(0 1 0) orthorhombic Ta2O5 surface (space group Pmmn), 13.0 Å thin film / HSE06@PBE / ionisation energy: 6.81 eV
InTaO4, (001) film, thickness ≈ 8 Å, Te substituted for the outermost O / PBE / ionisation energy: 4.72 eV
(1 0 0) tetragonal AlNO4 surface (space group I-4), 4.6 Å thin film / PBE / ionisation energy: 7.66 eV
Mg5ZnO6, (100) film, thickness ≈ 13 Å, Cd substituted for the outermost Mg / WC / ionisation energy: 4.81 eV
(11-20) wurtzite ZnSe surface (space group P6_3mc), 10.1 Å thin film / HSE06 / ionisation energy: 6.45 eV [measured: ZnSe (F-43m): ionisation energy 6.76 eV]
(1 0 1) tetragonal LaBiOSe2 surface (space group P4/nmm), 7.9 Å thin film / r2SCAN / ionisation energy: 4.37 eV
(10-10) wurtzite AlP surface (space group P6_3mc), 16.7 Å thin film / PBEsol / ionisation energy: 5.69 eV
(1 1 0) cubic AlSb surface (space group F-43m), 8.7 Å thin film / PBEsol / ionisation energy: 4.89 eV [measured: ionisation energy 5.22 eV ((110) face)]
CdCl2-type NiCl2, sheet, number of layers: 1 / r2SCAN0 / ionisation energy: 8.97 eV
(0001) alpha-quartz SiO2 surface, 7.3 Å thin film / PBEsol+D3 / ionisation energy: 8.50 eV [measured: SiO2 (amorphous): ionisation energy 9.4 eV]
BiSbSeTe2 (space group P21/m), sheet, 3 layers / PBE / ionisation energy: 4.90 eV
alpha-GeS, sheet, N = 3 layers / rev-vdW-DF2 / ionisation energy: 5.10 eV [measured: GeS (orthorhombic (GeS-type, Pnma)): ionisation energy 5.7 eV (photoemission)]
(1 1 0) monoclinic AlTaO4 surface (space group C2/m), 10.9 Å thin film / LAK / ionisation energy: 7.34 eV
wurtzite InSb (space group P63mc), (11-20) surface, 11.4 Å film / WC / ionisation energy: 4.71 eV [measured: InSb (F-43m): ionisation energy 4.77 eV (photothreshold)]
trigonal BiTeI (space group P3m1), sheet, number of layers: 1 / LDA (remark: doubtful) / ionisation energy: 6.00 eV
monoclinic SnSSe (space group C2/m), sheet, N = 2 layers / LDA / ionisation energy: 6.23 eV
(1 0 0) monoclinic ordered Zr0.5Ti0.5O2 surface (space group C2/m), 5.1 Å thin film / PBE / ionisation energy: 5.92 eV
(0 0 1) cubic LiI surface (space group Fm-3m), 11.8 Å thin film / LDA / ionisation energy: 6.21 eV [measured: LiI (Fm-3m): ionisation energy 7.3 eV (photoemission threshold)]
(11-20) rhombohedral ordered Al0.75In0.25As0.25Sb0.75 surface (space group R3m), 17.3 Å thin film / PBEsol+D3(BJ) / ionisation energy: 4.71 eV
(10-10) trigonal SrMg2FeH8 surface (space group P-3m1), 11.7 Å thin film / MS2 (remark: doubtful) / ionisation energy: 4.45 eV
ordered CrOBr0.5Cl0.5, sheet / PBE+U / ionisation energy: 6.40 eV
LiGaO2 (space group P41212), (001) surface, 6.4 Å film / HSE06@PBE / ionisation energy: 7.74 eV
InS (space group C2/m), sheet, 3 layers / PBEsol+D3 / ionisation energy: 5.73 eV
rutile TiO2 (space group P42/mnm), (110) surface, 9.7 Å film / PBEsol / ionisation energy: 7.44 eV [measured: ionisation energy 8 eV ((110) face)]